Calculated properties

KSrIn$_3$P$_4$ (P$\bar{4}$3m, No. 215)
functional: HSE06@PBE
theoretical E$_g$ (direct): 0.918 eV

ordered Cd$_{0.5}$Hg$_{0.5}$S$_{0.5}$Se$_{0.5}$ (R3m, No. 160)
functional: PET-OMat-S (machine-learned potential)
E$_f$: -0.38 eV atom⁻¹

MnSiS3, sheet
functional: DFT (LDA)
E$_f$: -0.61 eV atom⁻¹

ordered In$_{0.5}$Al$_{0.5}$P$_{0.5}$Sb$_{0.5}$ (R3m, No. 160), (0001) in-plane biaxial strain of -1%
functional: DFT (LDA)
electronic DOS in a window of about ±0.2 eV centered on the Fermi energy: 0.100 states/eV per atom
E$_{strain}$: 1.925 meV atom⁻¹
average in-plane normal stress (+ tensile, − compressive): -1.111 GPa

4H-Cu
functional: DFT-r2SCAN
atomic volume: 11.4 Å³ per atom
observed: Cu (Fm-3m): volume 11.50 Å³/atom (diffraction)

Ga$_2$Al$_2$NSb$_3$ (Pm, No. 6)
functional: DFT-PBEsol
average N-site bond length (4 nearest neighbors): 2.082 angstrom

La6Rh4Co13 (Im-3m)
functional: DFT-PBE
net magnetic moment μ: 0.77 μ_B/atom

TiTaRuAl (P4mm, No. 99)
functional: DFT-PBEsol
Θ$_D$ (elastic): 354.8 K